Calculated properties

With r2SCAN+rVV10, we obtain for Hf2Zr4AgHg (Pmmm) a mean atomic volume of 21.0 A^3/atom.

Calculations on LaTaN2 (R-3m) with r2SCAN yield a mean atomic volume of 13.4 A^3/atom.

Calculations on Y11Ga20AsO48 (P1) with r2SCANh yield a mean atomic volume of 11.5 A^3/atom.

With r2SCAN, we obtain for GeB3O6 (Pa-3) a mean atomic volume of 13.4 A^3/atom.

Measurements on ZrGeTe (P4/nmm) find a volume of 21.42 Å³/atom (diffraction). Calculations on ZrGeTe (P4/nmm) with r2SCAN+rVV10 yield a mean atomic volume of 22.8 A^3/atom.

Calculations on Zr2Rh2N (P-3m1) with r2SCAN yield a mean atomic volume of 15.3 A^3/atom.

With r2SCANh, we obtain for Al2SnO4 (Ama2) a mean atomic volume of 14.0 A^3/atom.

With r2SCAN+rVV10, we obtain for W2Te2SeS (P-1) a mean atomic volume of 23.2 A^3/atom.

When Tl2Te (C2/c) is measured, the volume is 32.68 Å³/atom (293 K, diffraction). With r2SCAN+rVV10, we obtain for Tl2Te (P-3m1) a mean atomic volume of 34.5 A^3/atom.

With HSE06, we obtain for Sn(SO4)2 (P21/c) a mean atomic volume of 13.4 A^3/atom.

With r2SCAN, we obtain for LuPtB3 (Cmcm) a mean atomic volume of 10.7 A^3/atom.

Calculations on Li5InO4 (Pmmn) with HSE06 yield a mean atomic volume of 10.6 A^3/atom.

With r2SCAN+rVV10, we obtain for LiCuZn2Ga2Si6S6 (C2/m) a mean atomic volume of 19.6 A^3/atom.

Calculations on Li4AlB8 (I4/mmm) with r2SCAN yield a mean atomic volume of 10.1 A^3/atom.

With LDA, we obtain for MoCrB2 (I41md) a mean atomic volume of 9.0 A^3/atom.

Calculations on Na4Se2S (P42/mcm) with r2SCAN yield a mean atomic volume of 23.2 A^3/atom.

Measurements on KBaVO4 (Pnma) find a volume of 17.08 Å³/atom (diffraction). Calculations on KBaVO4 (Pnma) with PBE0 yield a mean atomic volume of 17.1 A^3/atom.

Calculations on YAgO2 (R-3m) with r2SCAN yield a mean atomic volume of 16.5 A^3/atom.

Calculations on Ca3Fe2Hf2SiO12 (I41/acd) with r2SCAN+U yield a mean atomic volume of 12.5 A^3/atom.

With r2SCANh, we obtain for SrSnAs2 (C2/c) a mean atomic volume of 29.7 A^3/atom.

With r2SCAN, we obtain for Ba7Mg2Au10 (Immm) a mean atomic volume of 30.1 A^3/atom.

With r2SCAN, we obtain for Li2CaO2 (P-3m1) a mean atomic volume of 10.4 A^3/atom.

Calculations on PtSbI (Pmmn) with r2SCAN+D3 yield a mean atomic volume of 29.5 A^3/atom.

With HSE06, we obtain for Li6TaSb17O48 (P1) a mean atomic volume of 11.3 A^3/atom.

Calculations on Mo3AsTe3 (R-3) (no spin) with r2SCAN yield a mean atomic volume of 25.1 A^3/atom.

With r2SCAN, we obtain for full-Heusler Fe2TaAl a mean atomic volume of 12.6 A^3/atom.

With r2SCAN, we obtain for Rh5AgSn2 (P4/mmm) a mean atomic volume of 15.6 A^3/atom.

Calculations on Gd12Al17Si3O45N3 (P1) with r2SCAN yield a mean atomic volume of 11.0 A^3/atom.

With r2SCAN, we obtain for CaLaMgSbO6 (Pc) a mean atomic volume of 12.3 A^3/atom.

With r2SCAN, we obtain for Mo2Tc2C3 (P-6m2) a mean atomic volume of 10.8 A^3/atom.

With r2SCAN+rVV10, we obtain for Hg3Bi4Sb2 (P-1) a mean atomic volume of 30.7 A^3/atom.

With r2SCAN+rVV10, we obtain for LiBiTiO4 (P21/c) a mean atomic volume of 12.2 A^3/atom.